ZrMoS4 (P-6m2), +1.5% strain along [11-20], no Poisson relaxation / PBE+D3(BJ) / calculated energy band gap: 0.00 eV
FeNbSe4 (Cm), under biaxial strain of -1% in the (100) plane / PBE+rVV10L / calculated energy band gap: 0.00 eV
ordered Si0.5Ge0.5 (P-3m1), -1.5% strain applied along the [0001] axis / B3LYP / calculated energy band gap: 1.67 eV; vs experiment: Si0.5Ge0.5 (alloy, amorphous): optical gap 1.43 eV (film, hydrogenated a-Si,Ge:H, about 50 at.% Ge, magnetron sputtered, Tauc plot)
CaCdGeSe3 (P-6) / DFT-LDA / calculated energy band gap: 0.00 eV
Au, +1.6% strain along [001], no Poisson relaxation / GGA-PBEsol / calculated energy band gap: 0.00 eV; vs experiment: unstrained Au (Fm-3m): band gap 0 eV (a metal, no gap)
TiAs (Fm-3m), under biaxial strain of -1.5% in the (001) plane / r²SCAN / calculated energy band gap: 0.00 eV; vs experiment: unstrained TiAs (P63/mmc): band gap 0 eV (metallic, no gap)
HfSeN2S (I-4m2) / PBE+SOC / calculated energy band gap: 0.00 eV
W3Mn (Pm-3n), keeping the W3Re lattice / revPBE / calculated energy band gap: 0.00 eV
HfTiO4 (I-4m2), +2.4% biaxial strain in the (001) plane, other dimensions held / HSEsol / calculated energy band gap: 3.59 eV; vs experiment: HfTiO4 (orthorhombic, Pbcn): optical gap 3.42 eV (film, annealed, indirect allowed transition, XPS Hf:Ti 0.38:0.62, optical absorption)
PbSb2O6-type CaSb2O6 / HSE06@PBE / calculated energy band gap: 4.41 eV; vs experiment: band gap 3.6 eV (layered structure)
ordered W0.75Mo0.25S1.25Se0.75 (Pm), under 8 GPa / GLLB-SC / calculated energy band gap: 0.89 eV
GaB2N2P (P3m1) / GW (G₀W₀@PBEsol) / calculated energy band gap: 1.68 eV